Computed values

| Crystal | Symmetry | Case | experimental value | Functional | Remark | Result |
|---|---|---|---|---|---|---|
| PtSnSe4 | - | 2D sheet, +2.4% uniaxial strain in its plane, at right angles to a shortest lattice vector, other dimensions held | - | GGA-PBE | - | lowest zone-center optical phonon frequency (negative if imaginary) 78.02 cm-1 |
| monoclinic Nb6CN5 | P2/m | - | - | PET-MAD-S 1.6 (machine-learned potential) | - | V/N 11 Å³/atom |
| monoclinic Nb2Se3 | P21/m | -1.5% biaxial strain in the (001) plane | - | r²SCAN | - | longest Nb bond length in the first coordination shell 2.962 Å; strain perpendicular to the (001) plane 1.117 % |
| rhombohedral Cr6PGe5 | R32 | - | - | GGA-PBEsol | - | V/N 13 Å³/atom |
| tetragonal MnLaSi | P4/nmm | spins alternating (100) planes | - | r²SCAN | doubtful: it includes the strain energy of another functional's geometry | energy relative to the FM-initialized state -247.8 meV per Mn atom |
| rhombohedral Al7P2As5 | R3m | +1% biaxial strain in the (0001) plane, other dimensions held | - | GGA-PBE | doubtful | effective mass of electrons 0.34 m_0 |
| CuGaO2 | R3m | +1% uniaxial strain along [1-100], other dimensions held | unstrained CuGaO2 (Pna21): band gap = 1.47 eV (powder, diffuse reflectance absorption edge) | GGA-PBEsol | - | calculated VBM–CBM gap 0.0 eV |
| orthorhombic ZrGe2SiO8 | Cmmm | +1.6% biaxial strain in the (001) plane | - | revPBE | - | E(ε) − E(0) 4.398 meV atom⁻¹; mean in-plane stress (negative in compression) 4.086 GPa |
| cubic ordered Ag2Se0.25S0.75 | Pm-3m | - | - | GGA-PBE | - | lowest zone-center optical phonon frequency (negative if imaginary) -31.53 cm-1 |
| orthorhombic ordered Sn0.5Ge0.5Se0.5Te0.5 | Amm2 | -1.5% biaxial strain in the (001) plane | - | SevenNet-l3i5 (machine-learned potential) | - | E(ε) − E(0) 4.783 meV atom⁻¹; mean in-plane stress (negative in compression) -1.830 GPa |
| SnGeSi6 | Cm | +0.8% biaxial strain in the (010) plane | - | GFN1-xTB (tight binding) | - | V/N 23 Å³/atom |
| Sc2Se2Te | I-4m2 | - | - | DFT-LDA | doubtful: the cell is unstable against strain in DFT | second-order elastic constant C11 82.31 GPa; second-order elastic constant C12 42.20 GPa; second-order elastic constant C13 47.00 GPa; second-order elastic constant C33 127.7 GPa; second-order elastic constant C44 -9.93 GPa |
| rhombohedral ordered GaTe0.5Se0.5 | R3m | -0.75% biaxial strain in the (0001) plane | GaTe0.5Se0.5 (alloy, monoclinic, C2/m): band gap = 1.8 eV (nanostructure, photoluminescence) | PBE+D3(BJ) | - | calculated minimum direct energy gap 0.391 eV |
| orthorhombic Cr3LiO8 | Pnnm | spins alternating (001) planes | - | GGA-PBEsol | - | V/N 12 Å³/atom |
| MnCr2As2O10 | Fddd | - | - | PBE+U | - | a-axis length 7.337 Å; b lattice parameter 11.47 Å; length of lattice vector c 16.93 Å |
| orthorhombic NiCoGeSi | Pmm2 | - | - | GGA-PBE | doubtful: it relaxed to a cell whose proportions differ from the given one's by over 8% | calculated VBM–CBM gap 0.0 eV |
| cubic InLu3S4 | Pm-3m | - | - | SevenNet-0 (machine-learned potential) | without LO-TO splitting | maximum zone-center phonon frequency (no LO-TO splitting) 227 cm-1 |
| monoclinic Sn2OF2 | C2/m | - | - | rev-vdW-DF2 | - | effective mass of electrons 0.94 m_0 |
| cubic ordered Si0.5Sn0.5 | F-43m | - | - | CHGNet 0.3.0 (machine-learned potential) | - | shear sound speed (polycrystalline) 1.708 km s⁻¹; elastic Debye temperature θD 190.6 K |
| 2H-copper indium oxide | - | -1% biaxial strain in the (0001) plane | - | GGA-PBEsol | - | a-axis length 3.267 Å; length of lattice vector c 11.65 Å; mass per unit volume 6.487 g cm⁻³; nearest-neighbor distance averaged over all atoms 1.922 Å; strain perpendicular to the (0001) plane 0.639 % |
| zinc-blende GaSb | F-43m | +3% uniaxial strain along [111] | - | PET-OMAD-S (machine-learned potential) | - | lowest zone-center optical phonon frequency (negative if imaginary) 204.5 cm-1 |
| rhombohedral TaLi2SbO6 | R3 | at 12 GPa | - | vdW-DF-cx | - | V/N 10 Å³/atom |
| orthorhombic Pb8CdAu | C222 | - | - | GGA-PBEsol | - | V/N 29 Å³/atom |
| trigonal Ge2SbInTe5 | P3m1 | P3m1 order with 20% unlike pairs | Ge2SbInTe5 (trigonal, P-3m1): density = 6.4356 g/cm³ (X-ray density from lattice parameters) | r2SCAN+rVV10 | - | a-axis length 4.239 Å; length of lattice vector c 17.00 Å; mass per unit volume 6.400 g cm⁻³; nearest-neighbor distance averaged over all atoms 2.943 Å |